Simulation summary

## hexagonal PdCoGe (space group P-62m, No. 189), Fe_{Co}, 1/9 substitution
SOGGA results
remark: not the ground state
maximum local spin moment: 2.863 Bohr magnetons

## hexagonal MoIr3 (space group P63/mmc, No. 194), Cr_{Ir}, 1/18 substitution
r²SCAN+rVV10 results
D(E) averaged from about 0.4 eV below to about 0.4 eV above EF: 0.539 states/eV per atom

## rhombohedral ZnTiF6 (zinc fluorotitanate) (space group R-3, No. 148), Mg_{Zn}, 1/4 substitution
r2SCAN meta-GGA results
cell length c: 13.47 Å
avg. dopant–NN distance (6 neighbors): 1.985 Å

## Co2FeSi (space group Fm-3m)
PBEsol+SOC results
D(E) averaged from about 0.4 eV below to about 0.4 eV above EF: 1.122 states/eV per atom
maximum local spin moment: 2.717 Bohr magnetons
highest atom-resolved orbital moment mL in absolute value: 0.069 Bohr magnetons
experimental value: ordered moment = 2.6 μB (L2_1 full Heusler, for Fe, 300 K, XMCD at L2)

## tetragonal CaMgGa2 (space group P4/mmm, No. 123)
DFT (PBEsol) results
D(E) averaged from about 0.4 eV below to about 0.4 eV above EF: 0.336 states/eV per atom

## monoclinic GaAl5As4Sb2 (space group P2, No. 3), Sn_{Al} (site 1 of 3), 1/10 substitution
PET-OMAD-S (machine-learned potential) results
substitutional energy: 0.83 eV

## orthorhombic Ta6RhPt5 (001) (space group Immm, No. 71), slab thickness = 17.8 Å
r2SCAN meta-GGA results
work function Φ: 4.50 eV

## ZrTi3Co2Ge2 (space group Pm)
PET-OMat-S (machine-learned potential) results
bulk modulus K: 140 GPa

## RhNi3Ge4 (space group Pm), neutral Ni vacancy (site 1 of 3), 32-atom cell
r2SCAN meta-GGA results
D(E) averaged from about 0.4 eV below to about 0.4 eV above EF: 0.326 states/eV per atom

## monoclinic NbMoCr3C2 (space group Cm, No. 8)
DFT (PBEsol) results
mean atomic volume: 10.5 Å^3/atom

## Al4PAsSb2 (space group R3m), neutral Sb-on-Al antisite (next to 1 As and 3 P), 32-atom cell
r2SCAN meta-GGA results
avg. 1NN radial relaxation around the defect (+ outward, − inward): 0.199 Å
maximum atomic displacement in the host lattice: 0.285 Å

## orthorhombic AgSbSe (010) (space group Pnma, No. 62), slab thickness = 6.4 Å
DFT (PBEsol) results
ionisation energy: 4.91 eV

## monoclinic HfPdSi (010) (space group P21/m, No. 11), slab thickness = 5.8 Å
rev-vdW-DF2 results
work function Φ: 4.56 eV

## In4Bi (space group C2/m)
DFT-LDA results
D(E) averaged from about 0.2 eV below to about 0.2 eV above EF: 0.452 states/eV per atom

## monoclinic VFe5S8 (space group Pm, No. 6)
PET-OMat-S (machine-learned potential) results
E_f: -0.45 eV atom⁻¹

## tetragonal Rb2NaScBr6 (space group I4/m, No. 87), S_{Br} (2-fold site), 1/30 substitution
r²SCAN+rVV10 results
total spin magnetic moment of the cell: 1 Bohr magnetons
maximum local spin moment: 0.613 Bohr magnetons

## YSiTe3 (space group P-31m), sheet, 3 layers
v2-sregTM results
ionisation energy: 5.83 eV

## triclinic PtTeSe4 (space group P-1, No. 2), nanosheet, layer number N = 1
TM results
remark: doubtful
directionally averaged hole effective mass (harmonic mean): 1.040 m0

## tetragonal Pd3Se (100) (space group I-4, No. 82), slab thickness = 12.6 Å
r2SCAN meta-GGA results
remark: doubtful: the cells may differ in a second way, such as a distortion that only some of them made, so their differences needn't come from the stated change
work function Φ: 5.06 eV

## NaNiO2 (space group P21/c), (010) surface, 4.5 Å film
DFT (PBEsol) results
γ_surf: 1.08 J/m²

## AgCl (space group R3m), Se substituting for Cl (site 2 of 4), 1 in 16
HSE06 hybrid DFT results
calculated widest gap in the density of states around EF: 1.687 eV
calculated energy of the lowest unoccupied state relative to the highest occupied state: 0.000 eV
maximum local spin moment: 0.345 Bohr magnetons
experimental value: undoped AgCl (Fm-3m): band gap = 3.0 eV

## trigonal Ti6Pb2O (10-10) (space group P-3m1, No. 164), slab thickness = 10.3 Å
DFT (PBEsol) results
γ_surf: 1.42 J/m²

## Ba3ZrCr2O9 (space group P-3m1)
r²SCAN+rVV10 results
D(E) averaged from about 0.4 eV below to about 0.4 eV above EF: 0.352 states/eV per atom
spin polarization near the Fermi level: 99.97 %
maximum local spin moment: 1.878 Bohr magnetons

## tetragonal BaSrMn2O5 (space group P4/mmm, No. 123), Zn_{Mn}, 1/8 substitution
r²SCAN+rVV10 results
remark: not the ground state
substitutional energy: 1.33 eV

## rhombohedral KErTe2 (space group R-3m, No. 166)
DFT (PBEsol) results
D(E) averaged from about 0.4 eV below to about 0.4 eV above EF: 1.508 states/eV per atom
spin polarization near the Fermi level: -80.53 %
maximum local spin moment: 2.590 Bohr magnetons

## orthorhombic Bi3InS6 (space group Cmc21, No. 36)
HSE06 hybrid DFT results
calculated widest gap in the density of states around EF: 2.221 eV
calculated energy of the lowest unoccupied state relative to the highest occupied state: 2.221 eV

## trigonal Li2CeN2 (10-11) (space group P-3m1, No. 164), slab thickness = 10.7 Å
LAK results
electron affinity χ: 1.85 eV

## orthorhombic TiMn2Ga3 (100) (space group Cmmm, No. 65), slab thickness = 7.6 Å
r2SCAN meta-GGA results
remark: doubtful
work function Φ: 4.25 eV

## trigonal Mn2NiO8 (space group P-3, No. 147)
LDA+U+SOC results
conduction-band effective mass: 1.75 m0

## ScTaFe4 (space group F-43m), neutral Sc vacancy, 24-atom cell
HSE06 hybrid DFT results
D(E) averaged from about 0.4 eV below to about 0.4 eV above EF: 0.369 states/eV per atom
spin polarization near the Fermi level: 3.78 %
total spin magnetic moment of the cell: 29.64 Bohr magnetons
maximum local spin moment: 2.869 Bohr magnetons

## Cu3BiS4 (space group I-42m), Co substituting for Cu (site 1 of 2), 16.7% Co
SCAN+rVV10 results
D(E) averaged from about 0.4 eV below to about 0.4 eV above EF: 0.535 states/eV per atom

## delafossite YCuO2 (space group R-3m, No. 166), Rh_{Cu}, 1/7 substitution
r²SCAN+rVV10 results
total spin magnetic moment of the cell: 2 Bohr magnetons
maximum local spin moment: 1.377 Bohr magnetons